In4AsSb3 (Cmmm) | r²SCAN | volume 26.1 Å^3/atom
W3MoGeSi7 (I4mm), -1.5% biaxial strain in the (110) plane | GGA-PBE | a-axis lattice constant 4.568 Å | cell length c 15.58 Å | calculated density 9.365 g/cc | ⟨dNN⟩ 2.574 Å | minimum first-shell coordination distance d_min of Si 2.553 Å | maximum distance from Si to its first-shell neighbors 2.658 Å
MnZrO3 (R-3) | rev-vdW-DF2+U | largest single-site spin moment (m_max) 4.630 Bohr magnetons
Ba2SrTi3O9 (P4/mmm), -4.5% uniaxial strain along [100], other dimensions held | GGA-PBEsol | electron effective mass m* 0.55 m_e
Mg2GeSiO6 (R3) | SevenNet-0+D3(BJ) (machine-learned potential) | Voigt–Reuss–Hill shear modulus 99.87 GPa | Hill-averaged Young's modulus 252.7 GPa | elastic stiffness constant C11 368.6 GPa | elastic stiffness constant C12 140.8 GPa | elastic stiffness constant C13 79.71 GPa | elastic stiffness constant C33 298.1 GPa
WMoS3Te (P3m1) | rev-vdW-DF2 | enthalpy of formation -0.75 eV/atom
Na2WF4Cl2 (P4/mmm) | GGA-PBEsol | density of states within about 0.2 eV of the Fermi energy 0.873 states/eV per atom
Cd6SSe2Te3 (P3m1) | LAK | enthalpy of formation -0.71 eV/atom
Au3In (Fm-3m) | PET-OMat-S (machine-learned potential) | wavenumber of the lowest-lying optical phonon at the Brillouin zone centre (negative if imaginary) 73.47 cm^-1
AuInCr4Se8 (F-43m) | r²SCAN (remark: doubtful: it includes the strain energy of another functional's geometry) | enthalpy of formation -0.73 eV/atom
cubic TiS2 (Fd-3m) | GFN1-xTB (tight binding) | theoretical minimum direct energy gap 0.273 eV
HfTi3O8 (Pmmm), +1.6% uniaxial strain along [010], other dimensions held | r²SCAN | strain energy per atom 3.734 meV per atom | σ (uniaxial, tension positive) 7.159 GPa
TiMo3S8 (P-6m2), -1% biaxial strain in the (0001) plane | r²SCAN+D3(BJ) | strain perpendicular to the (0001) plane 0.380 %
ZnIn2Se4 (I-4), -2% biaxial strain in the (001) plane | HSE06@PBE | theoretical band gap 1.66 eV [experiment: unstrained ZnIn2Se4 (defect chalcopyrite, I-4): band gap = 1.82 eV (photoelectric)]
NiCo5Pd2 (P3m1), +3% biaxial strain in the (0001) plane | WC | density of states within about 0.2 eV of the Fermi energy 1.004 states/eV per atom | spin polarisation of the electronic states near the Fermi level -59.74 % | largest single-site spin moment (m_max) 1.820 Bohr magnetons
K2MgHfO4 (C2/m), +2% uniaxial strain along [001] | WC | hole effective mass mh* harmonically averaged over directions 2.014 m_e
zinc-blende TiC (F-43m) | WC | Voigt–Reuss–Hill shear modulus 34.51 GPa | Hill-averaged Young's modulus 97.12 GPa | elastic stiffness constant C11 196.1 GPa | elastic stiffness constant C12 163.6 GPa | elastic stiffness constant C44 56.80 GPa [experiment: TiC (Fm-3m): shear modulus = 186 GPa (single crystal, 298 K); TiC (phase not stated): Young's modulus = 450 GPa (fibre, tensile)]
C3Si (P-4m2), -2% biaxial strain in the (001) plane | GGA-PBEsol | a-axis lattice constant 2.727 Å | cell length c 4.131 Å | calculated density 3.466 g/cc | ⟨dNN⟩ 1.664 Å | minimum first-shell coordination distance d_min of Si 1.819 Å | maximum distance from Si to its first-shell neighbors 1.819 Å
ZrGeSiO6 (P2), at 5 GPa | mBJ | electron effective mass m* 3.89 m_e
CrO2 (P4_2nm) | CHGNet 0.3.0 (machine-learned potential) (remark: not the ground state) | volume 10.1 Å^3/atom [experiment: CrO2 (P42/mnm): volume = 9.50 Å³/atom (diffraction)]
SnGe3Te4 (Cm), +2.4% biaxial strain in the (001) plane, other dimensions held | GGA-PBEsol (remark: doubtful) | hole effective mass mh* harmonically averaged over directions 0.117 m_e | strain energy per atom 8.452 meV per atom
Ni4GeSi3 (R3), +0.5% biaxial strain in the (0001) plane | GGA-PBE | volume 12.0 Å^3/atom
SnC (Fm-3m) | LDA | density of states within about 0.2 eV of the Fermi energy 0.413 states/eV per atom | average band velocity magnitude at EF 6.550 10⁵ m/s
MgCd2ZnO4 (R3m) | CHGNet 0.3.0 (machine-learned potential) | bulk modulus K 95 GPa
SnPb2Si3Ge6 (P31m), -2.4% biaxial strain in the (0001) plane, other dimensions held | PET-OMat-S (machine-learned potential) (remark: without LO-TO splitting) | ω_max(Γ) 354 cm^-1
La3Ni4Si4 (Immm), +0.5% biaxial strain in the (001) plane | PET-MAD-S 1.6 (machine-learned potential) | volume 18.5 Å^3/atom
PbCuPF (P4/mmm) | GGA-PBEsol | density of states within about 0.2 eV of the Fermi energy 0.185 states/eV per atom | average band velocity magnitude at EF 10.93 10⁵ m/s | Voigt–Reuss–Hill shear modulus 31.41 GPa | Hill-averaged Young's modulus 81.63 GPa | elastic stiffness constant C11 82.22 GPa | elastic stiffness constant C12 42.47 GPa
perovskite BaZrS3, +3% biaxial strain in the (010) plane | GGA-PBEsol | maximum distance from Ba to its first-shell neighbors 3.472 Å | strain perpendicular to the (010) plane -1.717 %
GeBiSbS4 (I-4m2) | PET-OMat-S (machine-learned potential) (remark: without LO-TO splitting) | ω_max(Γ) 224 cm^-1
LaZnSbSe (P4/nmm) | GGA-PBE | enthalpy of formation -0.95 eV/atom
Mo2NbCN2 (Pm), -3.6% biaxial strain in the (001) plane | GGA-PBEsol | density of states within about 0.2 eV of the Fermi energy 0.360 states/eV per atom | strain energy per atom 39.42 meV per atom | direction-averaged in-plane stress σip (positive for tension) -16.37 GPa
BaIn2SbP (P6_3mc) | MACE-MPA-0 (machine-learned potential) | bulk modulus K 37 GPa